{"formula": "Mn₂ScMoO₆", "sg": "#1", "xc": "r2SCAN+U", "volume [Å³ per atom]": 11.6}
{"formula": "Th3P4-type La₃Se₄", "xc": "DFT-r2SCAN", "volume [Å³ per atom]": 26.9, "experimental value": "volume = 26.56 Å³/atom (diffraction)"}
{"formula": "Ta₂BeB₆", "sg": "#191", "case": "no spin", "xc": "DFT-r2SCAN", "volume [Å³ per atom]": 8.6}
{"formula": "TbHO", "sg": "#62", "xc": "DFT-PBE", "volume [Å³ per atom]": 12.5}
{"formula": "Ta2NbN3", "sg": "P-62m", "xc": "DFT-r2SCAN", "volume [Å³ per atom]": 10.8}
{"formula": "TiOF", "sg": "Cmmm", "xc": "r2SCAN+rVV10", "volume [Å³ per atom]": 11.4}
{"formula": "MnPdF₆", "sg": "#148", "xc": "r2SCAN+U", "volume [Å³ per atom]": 12.6}
{"formula": "CuCr₂Te₃I", "sg": "#46", "xc": "DFT-r2SCAN", "volume [Å³ per atom]": 26.2}
{"formula": "WFeP₂", "sg": "#194", "case": "no spin", "xc": "DFT-r2SCAN", "volume [Å³ per atom]": 13.1}
{"formula": "tetragonal LiLuF₄", "xc": "DFT-r2SCAN", "volume [Å³ per atom]": 11.5}
{"formula": "Mg₅Au₅Sn₇", "sg": "#160", "xc": "DFT-r2SCAN", "volume [Å³ per atom]": 23.8}
{"formula": "W₃O₄Cl₈", "sg": "#1", "xc": "DFT-r2SCAN", "volume [Å³ per atom]": 23.4}
{"formula": "RbTi(CO₃)₂", "sg": "#166", "xc": "r2SCAN+rVV10", "volume [Å³ per atom]": 12.5}
{"formula": "ZrMn₂Pt₃Sb₃", "sg": "#44", "xc": "DFT-r2SCAN", "volume [Å³ per atom]": 20.8}
{"formula": "Hg5Te2I2", "sg": "C2/m", "xc": "rev-vdW-DF2", "volume [Å³ per atom]": 38.0}
{"formula": "RbO3", "sg": "Amm2", "xc": "DFT-r2SCAN", "volume [Å³ per atom]": 19.3}